DFT results

1. tetragonal Ga2AlPSb2 (I-4m2): PET-OMat-S (machine-learned potential) shear modulus (Hill average) 32.44 GPa, Young's modulus (Hill average) 80.65 GPa, elastic constant C11 102.6 GPa, elastic constant C12 19.24 GPa, elastic constant C13 36.27 GPa, elastic constant C33 82.38 GPa
2. trigonal TaSiC2 (P3m1): PET-OMAD-S (machine-learned potential) shear modulus (Hill average) 81.51 GPa, Young's modulus (Hill average) 215.3 GPa, elastic constant C11 347.1 GPa, elastic constant C12 93.16 GPa, elastic constant C13 143.1 GPa, elastic constant C33 351.0 GPa
3. trigonal WMoCGe (P3m1): MACE-MPA-0 (machine-learned potential) shear modulus (Hill average) 77.40 GPa, Young's modulus (Hill average) 207.6 GPa, elastic constant C11 319.2 GPa, elastic constant C12 150.3 GPa, elastic constant C13 165.5 GPa, elastic constant C33 362.3 GPa
4. rhombohedral MgTiSe3 (R-3): DFT-PBEsol shear modulus (Hill average) 27.26 GPa, Young's modulus (Hill average) 71.67 GPa, elastic constant C11 103.0 GPa, elastic constant C12 44.22 GPa, elastic constant C13 46.36 GPa
5. galena (PbS) (Fm-3m): DFT-PBEsol shear modulus (Hill average) 33.25 GPa, Young's modulus (Hill average) 84.28 GPa, elastic constant C11 149.3 GPa, elastic constant C12 15.88 GPa, elastic constant C44 20.02 GPa [measured: shear modulus 31.9 GPa (295 K, Voigt-Reuss-Hill average of measured elastic constants), Young's modulus 71.5 GPa (galena), C11 127 GPa (rock salt, 300 K), C12 29.8 GPa (300 K), C44 24.8 GPa (cubic)]
6. tetragonal CsRbBr2 (P4/mmm): PET-OMAD-S (machine-learned potential) shear modulus (Hill average) 6.05 GPa, Young's modulus (Hill average) 15.51 GPa, highest zone-centre vibration of the computed cell 88.70 cm⁻¹, energy of mixing from RbBr and CsBr in the Fm-3m structure 8.922 meV/atom, Poisson's ratio (Hill average) 0.282, longitudinal speed of sound in a polycrystal 2.353 km/s
7. maldonite (Au2Bi), at p = 2 GPa: PET-OMAD-S (machine-learned potential) shear modulus (Hill average) 28.20 GPa, Young's modulus (Hill average) 78.92 GPa, elastic constant C11 160.8 GPa, elastic constant C12 115.3 GPa, elastic constant C44 32.56 GPa, Poisson's ratio (Hill average) 0.399
8. antifluorite dirubidium selenide (Fm-3m), at p = 1 GPa: DFT-PBEsol shear modulus (Hill average) 7.02 GPa, Young's modulus (Hill average) 18.84 GPa, elastic constant C11 30.77 GPa, elastic constant C12 14.34 GPa, elastic constant C44 6.32 GPa
9. Zn2SSe (P-4m2), -1% biaxial strain in the (001) plane: DFT-PBEsol shear modulus (Hill average) 31.22 GPa, Young's modulus (Hill average) 82.25 GPa, elastic constant C11 126.1 GPa, elastic constant C12 36.63 GPa, elastic constant C13 61.39 GPa
10. In4As3Sb (I-42m): PET-OMAD-S (machine-learned potential) shear modulus (Hill average) 24.44 GPa, Young's modulus (Hill average) 63.20 GPa, elastic constant C11 71.55 GPa, elastic constant C12 40.50 GPa, elastic constant C13 40.32 GPa, elastic constant C33 72.23 GPa
11. NaCl-type hafnium(IV) carbide: PET-OMAD-S (machine-learned potential) shear modulus (Hill average) 160.0 GPa, Young's modulus (Hill average) 388.8 GPa, elastic constant C11 513.5 GPa, elastic constant C12 84.03 GPa, elastic constant C44 131.2 GPa, highest zone-centre vibration of the computed cell 562.1 cm⁻¹ [measured: shear modulus 179 GPa (rock salt), Young's modulus 462 GPa (polycrystal, 298 K, C/Hf 0.967, adjusted to zero porosity), C11 500 GPa (B1 NaCl, 298 K), C12 114 GPa (B1 NaCl, 298 K), C44 180 GPa (B1 NaCl, 298 K)]
12. rhombohedral AgAl6 (R-3): PET-MAD-S 1.6 (machine-learned potential) shear modulus (Hill average) 40.27 GPa, Young's modulus (Hill average) 105.4 GPa, elastic constant C11 146.4 GPa, elastic constant C12 67.93 GPa, elastic constant C13 61.34 GPa, elastic constant C33 151.7 GPa
13. SnGe3O8 (Immm): DFT-PBEsol shear modulus (Hill average) 110.4 GPa, Young's modulus (Hill average) 282.6 GPa, highest zone-centre vibration of the computed cell 819.0 cm⁻¹, energy of mixing from SnO2 and GeO2 in the P42/mnm structure 38.41 meV/atom, Poisson's ratio (Hill average) 0.280, longitudinal speed of sound in a polycrystal 7.549 km/s
14. HfTa2C3 (P-3m1): PET-OMat-S (machine-learned potential) shear modulus (Hill average) 189.5 GPa, Young's modulus (Hill average) 464.3 GPa, elastic constant C11 520.7 GPa, elastic constant C12 145.2 GPa, elastic constant C13 176.8 GPa, elastic constant C33 493.9 GPa
15. hexagonal beryllium (P63/mmc): PET-OMat-S (machine-learned potential) shear modulus (Hill average) 127.0 GPa, Young's modulus (Hill average) 281.6 GPa, elastic constant C11 269.9 GPa, elastic constant C12 65.91 GPa, elastic constant C13 18.89 GPa, elastic constant C33 333.9 GPa [measured: shear modulus 145 GPa (298 K), Young's modulus 290 GPa (hcp, 298 K), C11 292.3 GPa (hcp, single crystal), C12 27.6 GPa (hexagonal, single crystal, 75 K), C13 14 GPa (hcp, single crystal, 298 K), C33 349 GPa (hcp, 298 K)]
16. cubic Mg4Ni3AgSb4 (P-43m): PET-OMAD-S (machine-learned potential) shear modulus (Hill average) 40.14 GPa, Young's modulus (Hill average) 103.2 GPa, highest zone-centre vibration of the computed cell 262.8 cm⁻¹, energy of mixing from MgNiSb and MgAgSb in the F-43m structure 5.783 meV/atom, Poisson's ratio (Hill average) 0.285, longitudinal speed of sound in a polycrystal 4.611 km/s